Simulation summary

With DFT-r2SCAN, we obtain for Ge2IrW [Fm-3m] a cell volume per atom of 14.6 Å^3/atom.
Calculations on B2 PdCu [Pm-3m] (+1% uniaxial strain along [110]) with MEAM (force field) yield a cell volume per atom of 12.7 Å^3/atom. Measurements on unstrained PdCu (Pm-3m) find a volume of 13.34 Å³/atom (diffraction).
Calculations on Al3Ir [P63/mmc] (-4.5% (0001) biaxial strain) with SevenNet-l3i5 (machine-learned potential) yield a cell volume per atom of 15.0 Å^3/atom.
With WC, we obtain for GeMgN2 [P3m1] a cell volume per atom of 12.0 Å^3/atom.
With DFT-PBEsol, we obtain for MoRu [R-3m] a cell volume per atom of 14.4 Å^3/atom.
With EAM (force field), we obtain for AgAl [P-3m1] (remark: doubtful: it relaxed to a cell whose proportions differ from the given one's by over 8%) a cell volume per atom of 17.0 Å^3/atom. As measured, AgAl (R-3m) has a volume of 17.18 Å³/atom (diffraction).
With revPBE, we obtain for ordered Mg2Sn0.75Ge0.25 [Pm-3m] a cell volume per atom of 26.0 Å^3/atom.
With DFT (LDA), we obtain for Heusler ScPd2Al [Fm-3m] a cell volume per atom of 15.2 Å^3/atom.
Calculations on cristobalite-like BO4P (+1.5% (110) biaxial strain) with MACE-MPA-0 (machine-learned potential) yield a cell volume per atom of 11.3 Å^3/atom. When unstrained BO4P (I-4) is measured, the volume is 10.38 Å³/atom (diffraction).
Calculations on β-Li3N [P63/mmc] with DFT-r2SCAN yield a cell volume per atom of 8.4 Å^3/atom. Experimentally, Li3N (P6/mmm) has a volume of 11.36 Å³/atom (diffraction).
With DFT-PBEsol, we obtain for Ge2Si2TaW [P4mm] a cell volume per atom of 14.6 Å^3/atom.
With PW91, we obtain for B2 AlCo (at 5 GPa) a cell volume per atom of 11.4 Å^3/atom.
With rev-vdW-DF2, we obtain for w-BN [P63mc] a cell volume per atom of 5.9 Å^3/atom. As measured, BN (F-43m) has a volume of 5.91 Å³/atom (diffraction).
With SCAN, we obtain for YPtSb [F-43m] a cell volume per atom of 23.3 Å^3/atom. Measurements on YPtSb (F-43m) find a volume of 23.05 Å³/atom (diffraction).
Calculations on cubic perovskite CsCaBr3 [Pm-3m] with DFT-PBEsol yield a cell volume per atom of 35.8 Å^3/atom.
With DFT-PBE, we obtain for fluorite-type H2Ti a cell volume per atom of 7.2 Å^3/atom. Experimentally, it has a volume of 7.25 Å³/atom (diffraction).